{"compound": "rock-salt SrO", "space_group": "Fm-3m", "method": "DFT-r2SCAN", "V/N [Å3/atom]": 17.3, "experiment": "volume = 17.19 Å³/atom (298 K, diffraction)"}
{"compound": "krypton", "space_group": "P63/mmc", "system": "+2% [1-100] uniaxial strain, lateral dimensions fixed", "method": "rVV10", "lowest ω_opt(Γ) (< 0 if imaginary) [cm⁻¹]": 29.86}
{"compound": "alpha-PbO2-type GeO2", "space_group": "Pbcn", "system": "-3% biaxial strain in the (010) plane", "method": "DFT-PBEsol", "computed Eg [eV]": 2.24, "experiment": "unstrained GeO2 (rutile, P42/mnm): band gap = 4.68 eV (10 K, optical absorption)"}
{"compound": "TaNb2Co2Al7", "space_group": "Cm", "method": "WC", "N(E) within ~0.4 eV of EF [states/eV per atom]": 0.666}
{"compound": "Sn7C", "space_group": "Pm", "method": "mBEEF", "N(E) within ~0.2 eV of EF [states/eV per atom]": 0.218}
{"compound": "cadmium(II) bromide", "system": "2D sheet", "method": "DFT-HSE06", "computed minimum direct band gap [eV]": 4.289}
{"compound": "vacancy-ordered double perovskite cesium hexachlorotellurate", "method": "DFT-HSE06", "D_calc [g/cc]": 3.264, "mean nearest-neighbour distance [angstrom]": 2.818, "lattice parameter a [angstrom]": 10.72, "average Cl-site bond length (first coordination sphere) [angstrom]": 2.539, "experiment": "density = 3.501 g/cm³ (K2PtCl6 type, 298 K, pycnometry in toluene), a = 10.47 Å (K2PtCl6 type (J1_1))"}
{"compound": "LiGe2P3", "space_group": "Imm2", "method": "DFT-r2SCAN", "lattice parameter a [angstrom]": 3.777, "lattice constant b [angstrom]": 11.53, "unit cell dimension c [angstrom]": 5.616, "D_calc [g/cc]": 3.329, "mean nearest-neighbour distance [angstrom]": 2.315}
{"compound": "Ga4NAs2P", "space_group": "R3m", "system": "P = 5 GPa", "method": "DFT-PBEsol", "V/N [Å3/atom]": 18.1}
{"compound": "stannic oxide", "space_group": "I4/m", "method": "rigid-ion Morse (force field)", "V/N [Å3/atom]": 15.1, "experiment": "SnO2 (P42/mnm): volume = 11.92 Å³/atom (diffraction)"}
{"compound": "Cs2PbZn2S4", "space_group": "C2/m", "system": "+1.6% biaxial strain in the (001) plane", "method": "DFT-HSE06", "strong-absorption onset (α = 10 μm⁻¹) [eV]": 3.703, "589 nm reflectivity [%]": 17.15, "index of refraction at 589 nm": 2.414, "extinction coefficient at 589 nm": 0.000, "index of refraction at 193 nm": 1.791, "extinction coefficient at 193 nm": 1.410}
{"compound": "C2H6IAs", "space_group": "Pbca", "method": "r²SCAN+D3(BJ)-ATM", "formation enthalpy [eV atom⁻¹]": -0.21}
{"compound": "Ba2Au6Tl5In", "space_group": "Pm", "method": "DFT-PBEsol", "N(E) within ~0.4 eV of EF [states/eV per atom]": 0.394}
{"compound": "Pb2Hg2SeTe3", "space_group": "Cm", "method": "MACE-MPA-0 (machine-learned potential)", "incompressibility [GPa]": 32}
{"compound": "Li2InGaSe2Te2", "space_group": "P1", "method": "PET-OMAD-S+D3(BJ) (machine-learned potential)", "S-wave velocity of the polycrystalline material [km s⁻¹]": 1.589, "θD from the mean sound velocity [K]": 179.4}
{"compound": "SrMnTeO6", "space_group": "P312", "method": "SevenNet-0 (machine-learned potential)", "shear modulus (VRH average) [GPa]": 38.75, "E_VRH [GPa]": 100.8, "single-crystal elastic constant C11 [GPa]": 176.2, "single-crystal elastic constant C12 [GPa]": 79.38, "single-crystal elastic constant C13 [GPa]": 48.70, "single-crystal elastic constant C33 [GPa]": 99.42}
{"compound": "Mg4La4BiSb3O2", "space_group": "Amm2", "method": "DFT-r2SCAN", "lattice parameter a [angstrom]": 6.387, "lattice constant b [angstrom]": 6.387, "unit cell dimension c [angstrom]": 16.28, "D_calc [g/cc]": 6.295, "mean nearest-neighbour distance [angstrom]": 2.610}
{"compound": "AlIn5Sb6", "space_group": "P31m", "method": "DFT-r2SCAN", "computed Eg [eV]": 0.34}
{"compound": "Cu4Ag2Al9", "space_group": "C2/m", "method": "CHGNet 0.3.0 (machine-learned potential)", "V/N [Å3/atom]": 15.2}
{"compound": "ScInAl2O6", "space_group": "P-3m1", "method": "DFT-PBEsol", "incompressibility [GPa]": 202}
{"compound": "CaRhF6", "space_group": "R-3m", "method": "SevenNet-0 (machine-learned potential)", "V/N [Å3/atom]": 12.7}
{"compound": "Ga3AlAsBi3", "space_group": "Pmm2", "method": "MACE-MPA-0 (machine-learned potential)", "incompressibility [GPa]": 44}
{"compound": "Ca2HfTi3Ir4", "space_group": "C222", "system": "on the lattice of Ca2HfZr3Ir4", "method": "OFR2", "N(E) within ~0.2 eV of EF [states/eV per atom]": 0.881}
{"compound": "AgAlIBr3", "space_group": "P1", "method": "DD-r²SCANH", "computed minimum direct band gap [eV]": 5.695}